Relaxed structures from a DFT study of interstitial Au in GeSe (Pnma)

They can include metastable forms and reference structures, such as a clean host or a free molecule. Learned potentials proposed many of the starting structures, and made any amorphous part.

A periodic cell (AuGe24Se24, charge +1), relaxed in DD-RSH-CAM:
49
Lattice="0 -3.7969 -9.0978 0 -11.3908 0 -10.9665 0 -4.5489" pbc="T T T"
Se -9.331 -12.318 -11.502
Se -9.377 -8.538 -11.479
Se -9.368 -4.696 -11.509
Ge -6.862 -8.378 -11.065
Ge -6.849 -12.359 -11.005
Ge -6.887 -4.68 -10.953
Ge -1.323 -8.558 -9.639
Ge -1.467 -12.281 -9.493
Ge -1.488 -4.809 -9.513
Se -6.91 -10.369 -9.375
Se -7.162 -6.58 -9.286
Se -7.149 -2.806 -9.263
Se -3.935 -12.342 -8.962
Se -3.798 -8.54 -9.049
Se -3.942 -4.836 -8.982
Ge -9.577 -6.631 -8.584
Ge -9.567 -2.794 -8.559
Ge -9.086 -10.403 -8.424
Ge -4.276 -10.418 -7.384
Ge -4.127 -6.727 -7.291
Ge -4.264 -2.916 -7.337
Se -8.972 -12.327 -6.851
Se -1.803 -10.46 -6.861
Se -8.988 -8.477 -6.878
Se -9.218 -4.72 -6.916
Se -1.617 -6.638 -6.815
Se -1.751 -2.901 -6.825
Ge -6.535 -8.414 -6.166
Ge -6.748 -4.695 -6.222
Ge -6.534 -12.349 -6.143
Ge -1.506 -12.374 -5.228
Ge -1.403 -8.579 -5.151
Ge -1.287 -4.755 -5.106
Se -3.931 -12.448 -4.56
Se -7.084 -10.394 -4.578
Se -3.878 -8.538 -4.562
Se -7.093 -6.561 -4.509
Se -3.747 -4.808 -4.492
Se -7.13 -2.849 -4.512
Ge -9.63 -10.406 -4.104
Ge -9.597 -6.63 -4.099
Ge -9.655 -2.837 -4.077
Au -0.511 -10.614 -3.593
Ge -4.623 -10.502 -3.044
Ge -4.137 -6.693 -2.808
Ge -4.133 -2.942 -2.798
Se -1.67 -6.694 -2.184
Se -1.664 -2.844 -2.197
Se -2.234 -10.435 -1.877

A periodic cell (AuGe24Se24, net moment 1 μB), relaxed in DD-RSH-CAM:
49
Lattice="0 -3.7969 -9.0978 0 -11.3908 0 -10.9665 0 -4.5489" pbc="T T T"
Ge -9.951 -14.194 -13.073
Se -9.406 -12.239 -11.479
Se -9.234 -8.441 -11.489
Se -9.384 -4.673 -11.438
Ge -7.022 -12.222 -10.656
Ge -6.796 -8.428 -10.688
Ge -6.951 -4.56 -10.738
Ge -1.343 -12.281 -9.493
Ge -1.399 -8.577 -9.511
Ge -1.367 -4.86 -9.484
Se -3.875 -4.757 -9.107
Se -3.824 -12.379 -9.018
Se -7.3 -10.284 -8.979
Se -3.889 -8.602 -9.037
Se -7.182 -6.561 -8.997
Se -7.44 -2.727 -9.01
Ge -9.693 -6.517 -8.572
Ge -9.792 -10.336 -8.499
Ge -9.901 -2.813 -8.444
Ge -4.161 -6.673 -7.392
Ge -4.142 -2.907 -7.371
Ge -4.104 -10.504 -7.291
Se -9.471 -12.287 -6.857
Se -1.543 -10.447 -6.912
Se -9.46 -8.371 -6.878
Se -1.623 -6.593 -6.923
Se -1.605 -2.917 -6.861
Se -9.384 -4.685 -6.799
Ge -6.957 -12.295 -6.468
Ge -6.962 -8.346 -6.526
Ge -6.856 -4.623 -6.296
Ge -0.949 -8.49 -5.352
Ge -0.982 -12.384 -5.29
Ge -1.275 -4.769 -5.144
Se -7.579 -10.342 -4.967
Se -3.441 -12.441 -4.629
Se -3.375 -8.568 -4.624
Se -7.126 -6.569 -4.649
Se -7.122 -2.696 -4.634
Se -3.754 -4.809 -4.522
Ge -9.583 -6.537 -4.123
Ge -9.577 -2.758 -4.081
Ge -3.57 -10.525 -3.067
Au -5.973 -10.188 -3.063
Ge -4.05 -6.78 -2.899
Ge -4.089 -2.872 -2.895
Se -1.386 -10.474 -2.067
Se -1.629 -6.651 -2.126
Se -1.667 -2.916 -2.14

A periodic cell (AuGe24Se24, charge -1), relaxed in DD-RSH-CAM:
49
Lattice="0 -3.7969 -9.0978 0 -11.3908 0 -10.9665 0 -4.5489" pbc="T T T"
Se -9.291 -8.47 -11.464
Se -9.351 -4.66 -11.474
Se -9.27 -12.254 -11.438
Ge -6.736 -12.274 -10.952
Ge -6.746 -8.363 -10.951
Ge -6.856 -4.666 -10.89
Ge -1.461 -12.359 -9.417
Se -6.7 -10.337 -9.277
Se -7.2 -6.555 -9.191
Ge -1.548 -4.923 -9.237
Se -7.111 -2.768 -9.229
Se -3.761 -8.588 -9.093
Se -4.065 -4.947 -9.052
Se -3.964 -12.329 -9.032
Ge -9.191 -10.09 -8.857
Ge -9.573 -2.679 -8.588
Ge -9.65 -6.528 -8.522
Ge -4.32 -10.441 -7.423
Ge -4.34 -2.964 -7.449
Ge -4.133 -6.804 -7.32
Se -9.079 -12.12 -7.053
Se -1.836 -3.01 -7.014
Se -9.17 -8.429 -6.872
Se -1.629 -6.696 -6.936
Se -9.248 -4.599 -6.884
Se -1.786 -10.554 -6.848
Ge -6.661 -12.214 -6.227
Ge -6.715 -8.398 -6.203
Ge -6.776 -4.632 -6.225
Ge -1.319 -4.802 -5.274
Ge -1.471 -12.449 -5.227
Ge -1.293 -8.845 -5.046
Se -7.13 -10.351 -4.551
Se -7.173 -2.741 -4.576
Se -3.924 -12.424 -4.51
Se -3.78 -8.66 -4.505
Se -7.085 -6.509 -4.497
Se -3.748 -4.865 -4.549
Ge -9.645 -10.352 -4.062
Ge -9.651 -2.778 -4.074
Ge -9.586 -6.58 -4.046
Au -0.507 -10.849 -3.51
Ge -4.501 -10.512 -2.901
Ge -4.049 -6.757 -2.825
Ge -4.077 -2.97 -2.815
Se -1.601 -6.77 -2.176
Se -1.63 -2.882 -2.177
Se -2.198 -10.514 -1.707
Ge -1.283 -4.803 -0.568

A periodic cell (AuGe24Se24, charge -1), relaxed in DD-RSH-CAM with forces of up to 0.11 eV/Å left:
49
Lattice="0 -3.7969 -9.0978 0 -11.3908 0 -10.9665 0 -4.5489" pbc="T T T"
Se -9.404 -12.202 -11.499
Se -9.222 -8.407 -11.491
Se -9.276 -4.584 -11.521
Ge -6.768 -8.357 -10.75
Ge -6.845 -4.475 -10.739
Ge -7.068 -12.183 -10.644
Ge -1.452 -12.385 -9.649
Ge -1.437 -8.612 -9.619
Ge -1.266 -4.791 -9.547
Se -7.29 -10.263 -9.06
Se -7.246 -6.491 -9.075
Se -3.849 -12.413 -8.97
Se -3.86 -8.593 -8.97
Se -7.423 -2.684 -9.016
Se -3.709 -4.841 -8.875
Ge -9.745 -6.523 -8.576
Ge -9.804 -10.334 -8.522
Ge -9.913 -2.773 -8.448
Ge -4.062 -10.53 -7.273
Ge -4.014 -2.934 -7.238
Ge -4.023 -6.81 -7.088
Se -1.544 -10.452 -6.866
Se -9.447 -8.388 -6.887
Se -1.483 -6.71 -6.873
Se -1.491 -2.898 -6.9
Se -9.42 -12.238 -6.845
Se -9.386 -4.667 -6.826
Ge -6.932 -8.315 -6.502
Ge -6.881 -12.199 -6.409
Ge -6.845 -4.572 -6.35
Ge -1.246 -12.379 -5.215
Ge -1.223 -8.568 -5.163
Ge -1.238 -4.781 -5.198
Se -3.706 -12.512 -4.856
Se -7.322 -10.257 -4.848
Se -3.696 -8.542 -4.755
Se -7.126 -6.514 -4.685
Se -3.698 -4.799 -4.729
Se -7.111 -2.677 -4.648
Ge -9.758 -10.314 -4.096
Ge -9.593 -6.474 -4.109
Ge -9.575 -2.722 -4.082
Ge -4.131 -6.703 -3.099
Au -5.462 -9.665 -2.948
Ge -4.092 -2.829 -2.913
Ge -3.981 -11.562 -2.463
Se -1.728 -6.688 -2.256
Se -1.678 -10.571 -2.182
Se -1.673 -2.891 -2.187

A periodic cell (AuGe24Se24, charge +1), relaxed in HSE06:
49
Lattice="0 -3.7969 -9.0978 0 -11.3908 0 -10.9665 0 -4.5489" pbc="T T T"
Ge -10.099 -14.233 -12.872
Se -9.245 -8.508 -11.466
Se -9.396 -12.282 -11.382
Se -9.382 -4.765 -11.358
Ge -6.788 -8.504 -10.776
Ge -6.96 -12.318 -10.662
Ge -6.919 -4.655 -10.744
Ge -1.353 -12.288 -9.48
Ge -1.356 -8.593 -9.515
Ge -1.383 -4.876 -9.452
Se -7.237 -10.379 -9.078
Se -7.139 -6.629 -9.096
Se -3.82 -12.38 -8.992
Se -3.846 -8.608 -9.01
Se -3.865 -4.776 -9.048
Se -7.298 -2.816 -9.006
Ge -9.726 -10.392 -8.586
Ge -9.639 -6.571 -8.622
Ge -9.767 -2.882 -8.511
Ge -4.154 -6.698 -7.353
Ge -4.13 -2.907 -7.351
Ge -4.106 -10.493 -7.282
Se -9.45 -12.335 -6.927
Se -9.416 -8.454 -6.944
Se -1.636 -6.611 -6.865
Se -1.574 -10.474 -6.838
Se -9.334 -4.75 -6.848
Se -1.623 -2.925 -6.755
Ge -6.992 -12.349 -6.389
Ge -6.967 -8.435 -6.383
Ge -6.854 -4.694 -6.26
Ge -1.03 -8.509 -5.279
Ge -1.05 -12.379 -5.186
Ge -1.292 -4.807 -5.069
Se -7.733 -10.401 -4.91
Se -3.448 -8.558 -4.568
Se -7.173 -6.623 -4.609
Se -7.168 -2.771 -4.613
Se -3.48 -12.426 -4.524
Se -3.76 -4.804 -4.456
Ge -9.626 -6.609 -4.044
Ge -9.617 -2.822 -4.031
Au -5.986 -10.281 -3.232
Ge -3.609 -10.493 -3.024
Ge -4.041 -6.749 -2.83
Ge -4.061 -2.891 -2.811
Se -1.621 -6.676 -2.109
Se -1.647 -2.906 -2.096
Se -1.463 -10.481 -2.033

A periodic cell (AuGe24Se24, charge +1), relaxed in DD-RSH-CAM:
49
Lattice="0 -3.7969 -9.0978 0 -11.3908 0 -10.9665 0 -4.5489" pbc="T T T"
Ge -10.121 -14.236 -12.867
Se -9.24 -8.508 -11.463
Se -9.392 -12.283 -11.377
Se -9.384 -4.767 -11.35
Ge -6.771 -8.504 -10.772
Ge -6.947 -12.307 -10.653
Ge -6.913 -4.66 -10.735
Ge -1.336 -12.286 -9.481
Ge -1.349 -8.595 -9.513
Ge -1.369 -4.879 -9.449
Se -7.246 -10.373 -9.066
Se -7.135 -6.628 -9.088
Se -3.865 -4.773 -9.064
Se -3.815 -12.384 -9.001
Se -3.85 -8.612 -9.016
Se -7.298 -2.813 -8.998
Ge -9.747 -10.389 -8.584
Ge -9.649 -6.566 -8.625
Ge -9.781 -2.883 -8.512
Ge -4.171 -6.696 -7.362
Ge -4.143 -2.91 -7.358
Ge -4.118 -10.498 -7.283
Se -9.456 -12.337 -6.928
Se -9.422 -8.448 -6.945
Se -1.641 -6.612 -6.871
Se -1.575 -10.471 -6.844
Se -9.331 -4.749 -6.843
Se -1.622 -2.928 -6.758
Ge -6.987 -12.347 -6.396
Ge -6.964 -8.435 -6.386
Ge -6.839 -4.692 -6.254
Ge -1.021 -8.508 -5.281
Ge -1.033 -12.377 -5.189
Ge -1.283 -4.811 -5.068
Se -7.75 -10.4 -4.924
Se -3.447 -8.564 -4.563
Se -7.17 -6.624 -4.603
Se -7.16 -2.767 -4.608
Se -3.475 -12.422 -4.521
Se -3.762 -4.806 -4.46
Ge -9.634 -6.609 -4.044
Ge -9.619 -2.821 -4.031
Au -5.992 -10.285 -3.241
Ge -3.603 -10.495 -3
Ge -4.051 -6.75 -2.829
Ge -4.075 -2.89 -2.815
Se -1.617 -6.674 -2.115
Se -1.65 -2.909 -2.099
Se -1.437 -10.482 -2.034
